Simulation summary

monoclinic potassium silver cadmium sulfide KAgCdS2 [P2/c, No. 13] by DFT-r2SCAN -> volume 26.5 Å³ per atom
Pt2Ag3 [Immm] by DFT (LDA) -> volume 15.5 Å³ per atom
rhombohedral NaSbSe2 [R-3m, No. 166] by DFT-r2SCAN -> volume 25.8 Å³ per atom
SrCaLa4In2N2 [I4/mmm] by OFR2 -> volume 26.1 Å³ per atom
wurtzite gallium arsenide, under biaxial strain of -1.5% in the (11-20) plane by Tersoff (force field) -> volume 22.2 Å³ per atom [experiment: unstrained GaAs (F-43m): volume = 22.59 Å³/atom (diffraction)]
rhombohedral gallium aluminum phosphide Ga2Al3P5 [R3m, No. 160], 1 GPa by MACE-MPA-0 (machine-learned potential) -> volume 20.5 Å³ per atom
rhombohedral SnBi2S2Te2 [R3m, No. 160] by rVV10 -> volume 30.8 Å³ per atom
tetragonal Pb5SSe3Te [I4mm, No. 107] by DFT-HSE06 -> volume 30.3 Å³ per atom
trigonal InAl3N2As2 [P3m1, No. 156] by DFT-PBEsol -> volume 17.3 Å³ per atom
cubic intermetallic MoNbV4 [F-43m, No. 216] by DFT-r2SCAN -> volume 14.6 Å³ per atom
Ag2ZnSnTe4 [I-4] by DFT-PBEsol -> volume 31.2 Å³ per atom
monoclinic indium scandium yttrium antimonide InScY4Sb6 [Cm, No. 8] by DFT-r2SCAN -> volume 35.6 Å³ per atom
2H-barium nickelate [P63/mmc, No. 194], under biaxial strain of -0.75% in the (10-10) plane by MACE-MPA-0 (machine-learned potential) -> volume 13.5 Å³ per atom [experiment: unstrained BaNiO3 (P63/mmc): volume = 13.20 Å³/atom (diffraction)]
Ba4N2HI [R-3m] by vdW-DF3-opt2 -> volume 27.4 Å³ per atom
TiWCu [P4/nmm] by PET-MAD-S 1.6 (machine-learned potential) -> volume 14.6 Å³ per atom
monoclinic InGaPSb [Cm, No. 8] by DFT-PBEsol -> volume 26.8 Å³ per atom
hexagonal niobium titanium ruthenium carbide NbTiRuC [P-6m2, No. 187] by r2SCAN+SOC -> volume 13.2 Å³ per atom
cubic intermetallic MgNi3Sc4 [Im-3m, No. 229] by DFT-HSE06 -> volume 17.1 Å³ per atom
BaSrCaS3 [C2/m] by DFT-HSE06 -> volume 27.8 Å³ per atom
hexagonal intermetallic Pd2Cu [P63/mmc, No. 194] by PET-OMAD-S (machine-learned potential) -> volume 13.6 Å³ per atom
B4PAsSb2 [I-42m], -1.5% biaxial strain in the (001) plane by DFT-r2SCAN -> volume 14.9 Å³ per atom
La2MgZnN [P4/mmm], at 1.5 GPa by HISS -> volume 22.3 Å³ per atom
Co2Al5 [C2/m] by HISS -> volume 12.8 Å³ per atom [experiment: Co2Al5 (P63/mmc): volume = 13.67 Å³/atom (diffraction)]
monoclinic intermetallic TaNbPt2Pd8 [C2/m, No. 12], under uniaxial strain of +1.5% in the [100] direction by CHGNet 0.3.0 (machine-learned potential) -> volume 15.7 Å³ per atom
MnCu2Ga [P4/mmm] by SevenNet-0 (machine-learned potential) (remark: not the ground state) -> volume 13.0 Å³ per atom
rhombohedral In3Sn2GeSb3 [R3, No. 146] by DFT-r2SCAN -> volume 28.2 Å³ per atom
CsRbLa2O4 [P-6m2], +1.5% biaxial strain in the (0001) plane by DFT-PBEsol -> volume 20.3 Å³ per atom
hexagonal intermetallic CrGa2 [P6/mmm, No. 191] by DFT-r2SCAN -> volume 15.5 Å³ per atom
CaScAu2Ga2 [P-3m1] by DFT-r2SCAN -> volume 20.1 Å³ per atom
rhombohedral calcium cadmium zinc telluride CaCd2Zn2Te5 [R3m, No. 160], under uniaxial strain of +1.5% in the [0001] direction by DFT-HSE06 -> volume 34.5 Å³ per atom
cubic manganese cobalt germanide Mn2CoGe [F-43m, No. 216] by DFT-r2SCAN (remark: doubtful: the run may have ended in a false, metastable or unconverged electronic or spin state) -> volume 13.2 Å³ per atom
tetragonal Pb3GeO8 [P-4m2, No. 115] by DFT-PBEsol -> volume 14.8 Å³ per atom